DFT results

| Compound | Space group | Case | observed | Theory | Result |
|---|---|---|---|---|---|
| Zr3SiC(001) slab | Cmcm, #63 | - | - | RPA, on RPBE's structures | CO adsorption energy E_ads calculated within the random-phase approximation (RPA) -2.34 eV |
| Zn16Ti5Ge3O32 | C2/m | no spin | - | r²SCANh | V/N 10.6 A^3/atom |
| CaV3O5 | Cmcm, #63 | - | - | r2SCAN | ΔEf -2.73 eV atom⁻¹ |
| La4Ni3Ir | Pmm2 | - | - | r2SCAN | D_calc 8.30 g/cm3; decomposition energy (negative if stable) 22 meV atom⁻¹; E_coh per atom 5.01 eV atom⁻¹; Fermi-level density of states 0.71 per eV per atom |
| K2Ni12As7(10-10) slab | P-6, #174 | no spin | - | r2SCAN | surface energy γ 0.53 J m-2 |
| Ca2IrSi | P21/m, #11 | - | - | r2SCAN | net spin moment 0.00 μB per atom |
| Ge3TeSe2 | P3m1 | - | - | HSE06 | computed direct gap Eg^dir 0.90 eV; computed band gap including spin-orbit coupling 0.52 eV |
| InNb3O9 | P21/c, #14 | - | - | r2SCAN | ΔEf -2.62 eV atom⁻¹ |
| Ca12Fe3InAl4Zr8Si4O48 | C2, #5 | - | - | r²SCAN+U | ΔEf -3.34 eV atom⁻¹ |
| Y3O4Br(110) slab | Cmcm, #63 | - | - | r2SCAN | surface energy γ 0.88 J m-2 |
| V7Ga | I4/mmm, #139 | - | - | r2SCAN | particle elongation (Gibbs–Wulff construction) 1; flatness of the crystal's equilibrium form 1.08; average surface energy of the equilibrium crystal shape 2.32 J m-2; energy of formation of a 5 nm nanocrystal 0.142 eV atom⁻¹; sphericity of the Wulff shape 0.96; A({001})/A_total from the Wulff construction 17.1 % |
| Ca2LaSnN(110) slab | P4/mmm, #123 | - | - | r2SCAN | ionization energy 2.06 eV |
| ThCr2Si2-type SmIr2Si2(001) slab | - | - | - | RPA, on RPBE's structures | RPA adsorption energy of H -0.28 eV |
| D03 Fe3Co | Fm-3m, #225 | O_i center | - | r2SCAN | volume occupied by a single inserted O atom 11.9 Å3; total magnetic moment of the cell with one extra O atom relative to the pristine cell 1.72 Bohr magnetons |
| NbS2 | P63/mmc | - | NbS2 (phase not stated): cohesive energy 5.68 eV per atom; NbS2 (rhombohedral, R3m): density 4.4 g/cm³ (298 K) | r²SCAN+rVV10 | D_calc 4.49 g/cm3; decomposition energy (negative if stable) 18 meV atom⁻¹; E_coh per atom 5.52 eV atom⁻¹; Fermi-level density of states 0.48 per eV per atom |
| Zr2TaC3(110) slab | I4/mmm, #139 | - | - | r2SCAN | surface energy γ 1.56 J m-2 |
| Cu16Ga15OsSe24S8 | P1, #1 | - | - | r2SCAN | ΔEf -0.55 eV atom⁻¹ |
| CdZn26O27 | F-43m, #216 | - | - | HSE06 | computed bandgap energy 2.29 eV |
| Bi3AsTe6 | R3m, #160 | - | - | r²SCAN+rVV10 | V/N 33.2 A^3/atom |
| MnCo7 | Fm-3m, #225 | B_i center | - | r2SCAN | binding energy Eb of one inserted B atom -0.59 eV; volume occupied by a single inserted B atom 6.9 Å3; total magnetic moment of the cell with one extra B atom relative to the pristine cell -1.42 Bohr magnetons |
| LiPdSn2 | R3m, #160 | - | - | r2SCAN | ΔEf -0.41 eV atom⁻¹ |
| Zr3Cd3O(111) slab | Fd-3m, #227 | - | - | r2SCAN | surface energy γ 1.19 J m-2 |
| Ti2AlN MAX phase | - | neutral v_N center | - | r2SCAN | net magnetic moment of the vacancy supercell relative to the pristine supercell 0.00 Bohr magnetons |
| Cr2AlB2 | Cmmm, #65 | - | - | r2SCAN | G-modulus 183 GPa; elastic modulus (E) 423 GPa |
| Ta3AlB8 | P6/mmm | face: (1 0 4) | - | r²SCAN, with faces that a learned potential relaxed and DFT didn't | nanoparticle formation energy ΔEf at a size of 5 nm, using slab models relaxed only with a machine-learned interatomic potential -0.371 eV atom⁻¹ |
| Li2BaS2 | I4/mmm | - | - | r²SCAN+rVV10 | bulk elastic modulus 49 GPa |
| Cr5Si3 | I4/mcm, #140 | no spin | Cr5Si3 (I4/mcm): volume 12.18 Å³/atom (diffraction) | r2SCAN | V/N 11.5 A^3/atom |
| spinel CdAl2O4 | - | - | - | r2SCAN | V/N 10.5 A^3/atom |
| SrHgSiS4 | Ama2, #40 | - | - | HSE06 | computed bandgap energy 3.08 eV |
| barysilite-type Pb3Si2O7 | - | - | - | r2SCAN | G-modulus 14 GPa; elastic modulus (E) 37 GPa |
| Na6Ni3MnSb2O12 | P2, #3 | - | - | r²SCAN+U | D_calc 5.04 g/cm3; decomposition energy (negative if stable) 4 meV atom⁻¹ |
| HfNiAu(112) slab | I4mm, #107 | no spin | - | r2SCAN | surface energy γ 1.91 J m-2 |